Computed values

Crystal & Space group & Theory & Result & experimental value \\
\hline
GGG garnet & - & r2SCAN & computed E$_g$ (direct) 4.00 eV & band gap 5.66 eV (single crystal, spectroscopic ellipsometry and transmittance) \\
rutile germanium(IV) oxide & P4$_2$/mnm & MS2 & B$_0$ 240 GPa & bulk modulus 258 GPa (argutite, isothermal) \\
zinc-blende beryllium selenide & - & LAK & formation energy -0.9 eV per atom & - \\
zircon-type ZrSiO$_4$ & - & r2SCAN+D4 & G$_{iso}$ 108 GPa; isotropic Young's modulus 279 GPa; aggregate Poisson's ratio 0.297; C$_{11}$ 426 GPa; C$_{12}$ 67.3 GPa; C$_{13}$ 155 GPa & shear modulus 98.5 GPa (zircon, 293 K, resonant ultrasound spectroscopy), Young's modulus 165 GPa (zircon, ceramic, 298 K), Poisson's ratio 0.25 (zircon, 298 K), C11 423 GPa (zircon), C12 70.3 GPa (zircon, single crystal, set iii of three), C13 160 GPa (zircon, 293 K, resonant ultrasound spectroscopy) \\
defect chalcopyrite HgIn$_2$Te$_4$ & - & r2SCAN+D3 & volume 35 A^3/atom & volume 33.81 Å³/atom (diffraction) \\
tetragonal potassium hyperoxide & I4/mmm & LAK & formation energy -1.0 eV per atom & formation enthalpy -67.6 kcal/mol, or -0.977 eV/atom (298 K) \\
orthorhombic CsDyZnTe$_3$ & Cmcm & PBE & unit-cell edge length b 17.344 Å & a = 4.384, b = 16.709, c = 11.619 Å (153 K, diffraction, on the paper's own axes) \\
orthorhombic Re$_2$P & Pnma & vdW-DF2 & formation energy 0.0 eV per atom & - \\